First-principles data

* RhIr2 (#164): PBEsol mean atomic volume 14 A^3/atom
* PdWP2 (#194): HSE06 mean atomic volume 15 A^3/atom
* V2In (#139), -1% biaxial strain in the (001) plane: PET-MAD-S 1.6 (machine-learned potential) mean atomic volume 16 A^3/atom
* HfCuSi2 (#129), +2.4% biaxial strain in the (001) plane: PET-OMat-S (machine-learned potential) mean atomic volume 16 A^3/atom
* AgIn3As2S2 (#115): PBEsol mean atomic volume 26 A^3/atom
* Na2SrO2 (P-3m1): PBEsol mean atomic volume 15 A^3/atom
* vacancy-ordered double perovskite Cs2SnBr6 (#225): r2SCAN mean atomic volume 37 A^3/atom
* ThNBr (#129), -1% biaxial strain in the (001) plane: PBEsol (remark: doubtful: it relaxed to a cell whose proportions differ from the given one's by over 8%) mean atomic volume 21 A^3/atom
* Sr3AsBr3 (#221): r2SCAN+D3(BJ) mean atomic volume 34 A^3/atom
* AlGa3Si2O10 (Pnn2): r2SCAN mean atomic volume 11 A^3/atom
* RuRh4Ga5 (#123): HSEsol mean atomic volume 13 A^3/atom
* InAl2NAs2 (#44), -0.75% biaxial strain in the (100) plane: BLYP mean atomic volume 21 A^3/atom
* Ga2Al2B3As7 (I-4m2): r2SCAN+D3(BJ)-ATM mean atomic volume 18 A^3/atom
* MgSnO3 (#74): MACE-MPA-0+D3(BJ) (machine-learned potential) mean atomic volume 12 A^3/atom
* CdGeN2 (#122): PBEsol+D3(BJ) mean atomic volume 13 A^3/atom
* Zr2TaRu6In3 (#65): r2SCAN+SOC mean atomic volume 17 A^3/atom
* Tl3AsSe3 (#160), at 0.5 GPa: PBEsol mean atomic volume 27 A^3/atom; vs experiment: Tl3AsSe3 (R3m) at ambient pressure: volume = 28.50 Å³/atom (diffraction)
* Sc2ZnSb (#38): r2SCAN mean atomic volume 22 A^3/atom
* Ti4CoAg (#123): LDA mean atomic volume 15 A^3/atom
* LiScAgGa (I-4m2): r2SCAN mean atomic volume 16 A^3/atom
* Pb2CdS2Se (P-3m1): PET-OMat-S (machine-learned potential) mean atomic volume 26 A^3/atom
* SrAu2GaSn (#44): r2SCAN+rVV10 mean atomic volume 23 A^3/atom
* Cr2O (#164): MS2 (remark: not the ground state; doubtful) mean atomic volume 9 A^3/atom
* Sr2MgAl3 (Cm): AM05 mean atomic volume 26 A^3/atom; vs experiment: Sr2MgAl3 (P63/mmc): volume = 29.69 Å³/atom (293 K, diffraction)